First-principles data

When LaYAl2 in P4/mmm is calculated with DFT (r2SCAN), the calculated VBM–CBM gap is 0.00 eV.
We ran hybrid DFT (HSE06) on Ba$_{3}$Al$_{2}$Se$_{6}$ in I4/mmm and found that its calculated VBM–CBM gap is 0.00 eV.
When BaTi$_{2}$GaO$_{6}$ in Cm is calculated with PBEsol+DMFT, the calculated VBM–CBM gap is 0.90 eV.
We ran rVV10 on CN6O in Pnma and found that its calculated VBM–CBM gap is 3.50 eV.
We ran hybrid DFT (HSE06) on LaLi$_{5}$ in F-43m and found that its calculated VBM–CBM gap is 0.00 eV.
We ran HSE06+D3(BJ) on SrCaP$_{4}$O$_{8}$ in Cm and found that its calculated VBM–CBM gap is 4.73 eV.
We ran HSE06+D3(BJ) on C4N5S3 in P-1 (at 1 GPa) and found that its calculated VBM–CBM gap is 0.00 eV.
We ran DD-r2SCANH on C$_{3}$I$_{3}$As$_{3}$ in R-3c (at 3 GPa) and found that its calculated VBM–CBM gap is 1.79 eV.
We ran DD-r2SCANH on Xe (xenon) in P6$_{3}$/mmc (at 6 GPa) and found that its calculated VBM–CBM gap is 9.14 eV. In experiments on Xe (solid, Fm-3m) at ambient pressure, the band gap is 9.28 eV (exciton absorption spectrum).
We ran SCAN0 on NiPtO$_{4}$ in P-3m1 and found that its calculated VBM–CBM gap is 2.22 eV.
We ran rev-vdW-DF2 on MgZrO$_{3}$ (magnesium zirconate) in P4mm and found that its calculated VBM–CBM gap is 2.24 eV.
We ran DFT (PBEsol) on WAs2 in C2/m (+2.4% biaxial strain in the (100) plane, other dimensions held) and found that its calculated VBM–CBM gap is 0.00 eV.
When Ga$_{4}$Al$_{3}$In$_{3}$P$_{4}$Sb$_{6}$ in Cm is calculated with revTPSS (remark: doubtful: the gap is so narrow that the bands may be crossed or inverted), the calculated VBM–CBM gap is 0.11 eV.
When UCu$_{2}$Si$_{2}$ in P4/nmm (+2% biaxial strain in the (100) plane) is calculated with DFT (r2SCAN), the calculated VBM–CBM gap is 0.00 eV. Experiment gives unstrained UCu2Si2 (I4/mmm) a band gap of 0 eV (a metal, no gap).
We ran mBJ on BaPdSe$_{2}$O$_{6}$ in C2/c and found that its calculated VBM–CBM gap is 2.34 eV. Measurements on it find a band gap of 2.15 eV (powder, diffuse reflectance absorption edge).
We ran DFT-LDA on TiSn$_{3}$SSe$_{7}$ in P3m1 (+0.75% biaxial strain in the (0001) plane) (remark: doubtful: the gap is so narrow that the bands may be crossed or inverted) and found that its calculated VBM–CBM gap is 0.08 eV.